Calculated properties

| Compound | Space group | Case | lab value | Theory | Remark | Result |
|---|---|---|---|---|---|---|
| vacancy-ordered double perovskite rubidium hexachlorotitanate | - | - | - | SevenNet-0 (machine-learned potential) | - | shear modulus (VRH average) 3.43 GPa; isotropic Young's modulus in the Voigt–Reuss–Hill (VRH) scheme 9.24 GPa; C11 13.05 GPa; C12 8.49 GPa; C44 4.51 GPa; Poisson's ratio (Voigt–Reuss–Hill average) 0.346 |
| S1 Se1 Sn3 Te1 | P3m1 | at the lattice parameters of Ge3SSeTe | - | PBEsol | - | mean distance to the closest neighbouring atom 2.781 Å; average distance from the Sn site to its first coordination shell 2.796 Å |
| TaP | P-6m2 | - | - | PET-OMat-S (machine-learned potential) | - | shear modulus (VRH average) 125.0 GPa; isotropic Young's modulus in the Voigt–Reuss–Hill (VRH) scheme 309.5 GPa; C11 288.3 GPa; C12 124.7 GPa; C13 136.0 GPa; C33 436.9 GPa |
| CdI2-type iron(II) bromide | - | - | saturation moment per atom = 1.416 μB (in a saturating field, 4.2 K, magnetization above the metamagnetic transition at 3.15 T) | r2SCAN+rVV10 | - | total magnetic moment per atom 1.33 μB/atom |
| T1-phase sodium niobate | - | - | - | SevenNet-0 (machine-learned potential) | - | total energy with respect to the Pm-3m structure -18.60 meV per atom |
| F1 I1 Sr1 | P4/nmm | - | a = 4.253 Å | PBE | - | theoretical density 4.310 g/cc; mean distance to the closest neighbouring atom 2.832 Å; a-axis lattice constant 4.254 Å; mean distance d_avg of the 13 nearest atoms from the I site 3.847 Å |
| O4 Ti1 V1 | Pc | +1% [001] uniaxial strain | - | MACE-MPA-0 (machine-learned potential) | - | volume per atom 10.6 Å3/atom |
| L12-ordered Au3Cu | - | - | a = 3.98 Å (cubic, ordered) | PBEsol | - | a-axis lattice constant 3.996 Å; theoretical density 17.03 g/cc; mean distance to the closest neighbouring atom 2.826 Å |
| NbSiC2 | Pm | +3.6% biaxial strain in the (001) plane | - | r²SCAN | doubtful: the average over energy may be far from the value at the Fermi level itself, and can even change the other way | electronic density of states near the Fermi level (within about 0.4 eV) 0.300 states/eV per atom |
| Mo1 Se2 Te2 W1 | Cm | +1.2% [010] uniaxial strain | - | LDA | - | harmonic average of the effective mass of holes over crystal directions 1.244 m₀ |
| Ge2HfZrO6 | P4/mmm | - | - | SevenNet-l3i5 (machine-learned potential) | without LO-TO splitting | highest-frequency Γ mode without LO–TO splitting 794 cm⁻¹ |
| Al1 In1 Sb2 | R3m | - | - | PBEsol | - | volume per atom 31.9 Å3/atom |
| Fe1 Ni1 Pt2 | P4/mmm | -1% [001] uniaxial strain | - | EAM (force field) | - | energy relative to the unstrained structure 0.217 meV per atom; uniaxial stress (tension positive) -0.525 GPa |
| Al1 Ga2 N6 Sc3 | Cm | -0.8% equibiaxial strain in (100) | - | r²SCAN | - | harmonic average of the effective mass of holes over crystal directions 0.893 m₀ |
| Hg3 S2 Se1 | P3m1 | - | - | Stillinger-Weber (force field) | - | lowest optical phonon frequency at Γ (imaginary shown as negative) 24.63 cm⁻¹ |
| Cu4ScGa3O8 | P-3m1 | - | - | PBE | doubtful | harmonic average of the effective mass of holes over crystal directions 8.984 m₀ |
| Y6ScInN8 | R-3m | -2% biaxial strain in the (10-10) plane | - | PBEsol | - | volume per atom 13.3 Å3/atom |
| In2Ga3AlP6 | Cm | - | - | GFN1-xTB (tight binding) | without LO-TO splitting | highest-frequency Γ mode without LO–TO splitting 395 cm⁻¹ |
| samarium monotelluride | P63/mmc | NiAs-type starting geometry | - | PET-OMat-S (machine-learned potential) | - | shear modulus (VRH average) 23.08 GPa; isotropic Young's modulus in the Voigt–Reuss–Hill (VRH) scheme 61.13 GPa; total energy with respect to the NaCl-type structure 2.60 meV per atom; Poisson's ratio (Voigt–Reuss–Hill average) 0.325; longitudinal sound velocity v_l (polycrystalline) 3.489 km/s; S-wave velocity of the polycrystalline material 1.778 km/s |
| Hf2NbTiO8 | P-4m2 | - | - | r2SCAN+rVV10 | - | largest atomic spin magnetic moment 0.425 μB |
| C2 W1 Zr1 | P-6m2 | - | - | SevenNet-0 (machine-learned potential) | - | C44 79.97 GPa; Poisson's ratio (Voigt–Reuss–Hill average) 0.337; longitudinal sound velocity v_l (polycrystalline) 6.075 km/s; S-wave velocity of the polycrystalline material 3.016 km/s; θ_D from elastic constants 441.4 K |
| cinnabar-type mercury selenide | - | - | HgSe (F-43m): band gap = 0.0 eV (zero-gap material) | HSE06@PBE | - | theoretical direct gap E_g,dir 1.227 eV |
| lead magnesium niobate | P-3m1 | - | Pb3MgNb2O9 (alloy, Pm-3m): band gap = 3.41 eV (spectroscopic ellipsometry) | r²SCAN | - | theoretical VBM–CBM gap 3.11 eV |
| Al3 Ca3 La1 O12 Ta1 | Amm2 | at the lattice parameters of Sr3LaTaAl3O12 | - | PW91 | - | electronic density of states near the Fermi level (within about 0.4 eV) 0.247 states/eV per atom |